First-principles data

Al2V6C in Immm was studied in PET-OMat-S (machine-learned potential) (remark: doubtful), where its atomic volume equals 13.1 A^3/atom. Within DFT-PBEsol, InCuGeS4 in I-4 (+1% isotropic strain within the (100) plane) is found to have an atomic volume of 21.9 A^3/atom. HgSiSbH in P3m1 was studied in r2SCAN+rVV10, where its atomic volume equals 26.2 A^3/atom. Within PET-OMat-S (machine-learned potential), AlLiS2 in P6_3/mmc is found to have an atomic volume of 19.7 A^3/atom. Within DFT-PBEsol, ordered CuIn0.5Ga0.5S2 in I-4 (uniaxial strain ∥ [110]: +1.5%) is found to have an atomic volume of 19.6 A^3/atom. ordered Sr0.5Ca0.5La2InN in I4/mmm (uniaxial strain ∥ [110]: +2.4%) was studied in r2SCAN+SOC, where its atomic volume equals 27.2 A^3/atom. HfVSi2O7 in C2 (at 4.5 GPa) was studied in DFT-HSE06, where its atomic volume equals 11.3 A^3/atom. ordered Al2Se2.5S0.5 in P1 was studied in DFT-HSE06, where its atomic volume equals 24.8 A^3/atom. Within DFT-HSE06, ordered Ga0.625Al0.375Sb in R3m is found to have an atomic volume of 29.1 A^3/atom. Within r2SCAN+D3(BJ), Cs3RbTe2 in P-4m2 (-0.75% biaxial strain in the (001) plane) is found to have an atomic volume of 56.3 A^3/atom. Ti2SiSb3 in P-4m2 was studied in DFT-PBEsol, where its atomic volume equals 19.3 A^3/atom. Pb3GaIn2Zn2Sr2 in C2 was studied in PET-OMat-S (machine-learned potential), where its atomic volume equals 28.6 A^3/atom. Within HSEsol, Cd3BeS2Te2 in R3m is found to have an atomic volume of 26.1 A^3/atom. PbCd2ZnSe4 in Pm was studied in PET-MAD-S 1.6 (machine-learned potential), where its atomic volume equals 28.4 A^3/atom. PdNiMo2Ti8 in I4/mmm was studied in r2SCAN+rVV10, where its atomic volume equals 15.5 A^3/atom. InMo4B2P in P-6m2 was studied in DFT-r2SCAN, where its atomic volume equals 13.9 A^3/atom. ordered Hg0.4Zn0.6S0.4Te0.6 in Imm2 was studied in r2SCAN+SOC, where its atomic volume equals 27.1 A^3/atom. InTlK2I4 in P2/m was studied in MACE-MPA-0 (machine-learned potential), where its atomic volume equals 45.7 A^3/atom. Within DFT-r2SCAN, ordered AgInSe1.5S0.5 in C2 is found to have an atomic volume of 27.1 A^3/atom. Sn3Si4C3 in R3m was studied in HISS, where its atomic volume equals 17.4 A^3/atom. ordered Sn0.4Ge0.6S0.4Se0.6 in R3m (uniaxial strain ∥ [0001]: -2.25%) was studied in DFT-r2SCAN, where its atomic volume equals 24.2 A^3/atom. Zn2BeMgS4 in R3m was studied in DFT-HSE06, where its atomic volume equals 19.2 A^3/atom. Within DFT-r2SCAN, PbTiO3 in Imma is found to have an atomic volume of 12.2 A^3/atom. When PbTiO3 (P4mm) is measured, the volume is 12.67 Å³/atom (158 K, diffraction). PtTe2 in P-3m1 (uniaxial strain ∥ [11-20]: +0.5%) was studied in HSE12+SOC, where its atomic volume equals 25.7 A^3/atom. Measurements on unstrained PtTe2 (P-3m1) find a volume of 24.43 Å³/atom (diffraction).